DFT results

Q: What does r2SCAN+D3(BJ)-ATM give for K2TaNbO6 [Fm-3m]?
A: The E_form is -2.88 eV atom⁻¹.

Task: estimate the DFT-r2SCAN result for a sheet of TiPt2S2Se4 (+2% uniaxial strain along a shortest lattice vector, other dimensions held) (remark: doubtful).
Answer: ionization energy 5.94 eV

Task: estimate the WC result for HfZrS4 [P2/m] (+2% biaxial strain in the (100) plane).
Answer: hole effective mass (harmonic mean over directions) 0.652 m_e

Task: estimate the DFT-PBE result for a sheet of SnPtS3Se (remark: doubtful).
Answer: ionization energy 6.20 eV

Q: What does DFT-PBE give for GeSi13 [R3m]?
A: The unit cell dimension a is 3.880 Å, the cell parameter along the c axis is 66.50 Å, the calculated density is 2.516 g cm⁻³, the mean distance to the closest neighbouring atom is 2.370 Å, the minimum first-shell coordination distance d_min of Ge is 2.392 Å and the first-shell Ge bond distance (max.) is 2.423 Å.

Task: estimate the DFT-PBEsol result for Si3C2Ge [Cm] (-2.4% biaxial strain in the (001) plane).
Answer: unit cell dimension a 14.19 Å, b-axis length 3.058 Å, cell parameter along the c axis 7.202 Å, calculated density 3.951 g cm⁻³, mean distance to the closest neighbouring atom 1.964 Å and minimum first-shell coordination distance d_min of C 1.862 Å

Task: estimate the BLYP result for cubic LaAlO3 [Pm-3m] (on the lattice of YAlO3).
Answer: calculated smallest direct gap 3.888 eV
When unstrained LaAlO3 (perovskite, R-3c) is measured, the band gap is 5.6 eV.

Task: estimate the DFT-PBEsol result for BeGeAs2 [R3m].
Answer: atomic volume 19.8 Å³ per atom

Q: What does DFT-PBEsol give for Ru2FeSn [Fm-3m]?
A: The E_form is 0.02 eV atom⁻¹.

Task: estimate the DFT-PBE result for HfGeTi2O8 [Pmm2] (remark: doubtful: it includes the strain energy of another functional's geometry).
Answer: E_form -2.65 eV atom⁻¹

Q: What does r2SCAN+rVV10 give for ReCu2Cl6 [R-3] (remark: not the ground state)?
A: The E_form is -0.79 eV atom⁻¹.

Task: estimate the PET-MAD-S 1.6+D3(BJ) (machine-learned potential) result for YSc2N3 [P-3m1].
Answer: E_form -2.18 eV atom⁻¹

Task: estimate the SevenNet-0 (machine-learned potential) result for TaVW2 [Pmmm].
Answer: atomic volume 16.0 Å³ per atom

Task: estimate the PET-OMAD-S (machine-learned potential) result for W2TeO9 [P-3m1].
Answer: incompressibility 217 GPa

Q: What does DFT-r2SCAN give for Ni3ZnO4 [Pm-3n]?
A: The atomic volume is 9.2 Å³ per atom.

Task: estimate the rev-vdW-DF2 result for cubic SrTiO3 [Pm-3m] (+1.5% uniaxial strain along [111]).
Answer: strain energy per atom 2.383 meV atom⁻¹ and axial stress under uniaxial loading (tensile positive) 4.184 GPa

Task: estimate the DFT-PBEsol result for AuIn4 [C2/m].
Answer: electronic DOS in a window of about ±0.2 eV centered on the Fermi energy 0.400 states/eV per atom

Q: What does DFT-PBE give for zincblende Si0.5Ge0.5 (-1% biaxial strain in the (001) plane) (remark: without LO-TO splitting)?
A: The highest Γ-point phonon frequency is 403 cm⁻¹.
As measured, Si0.5Ge0.5 (diamond-type random alloy, Fd-3m) has a highest zone-centre phonon of 490 cm⁻¹ (film, 300 K, Raman scattering).

Task: estimate the DFT-PBEsol result for RuFe2Pt [P4/mmm] (+1.6% uniaxial strain along [110], other dimensions held) (remark: doubtful).
Answer: strain energy per atom 3.720 meV atom⁻¹

Task: estimate the DFT-r2SCAN result for Zn2SeTe [P-6m2].
Answer: electronic DOS in a window of about ±0.2 eV centered on the Fermi energy 0.187 states/eV per atom and mean magnitude of the group velocity on the Fermi surface 4.785 10⁵ m/s

Q: What does DFT-PBEsol give for ScPb2TaO6 [Pmm2] (-1% biaxial strain in the (001) plane)?
A: The strain energy per atom is 2.123 meV atom⁻¹ and the average in-plane stress (tensile positive) is -2.317 GPa.

Q: What does HSE06@PBE give for In2O3 [R-3] (+1.8% shear strain between [0001] and [11-20])?
A: The calculated smallest direct gap is 2.648 eV.
In experiments on unstrained In2O3 (Ia-3), the band gap is 2.7 eV.

Q: What does vdW-DF-C09 give for MoTaS2Se2 [P3m1] (remark: doubtful: it includes the strain energy of another functional's geometry)?
A: The E_form is -0.98 eV atom⁻¹.

Task: estimate the DFT-PBE result for CsNaPb2Br6 [P4/mmm] (remark: doubtful: it includes the strain energy of another functional's geometry).
Answer: E_form -1.23 eV atom⁻¹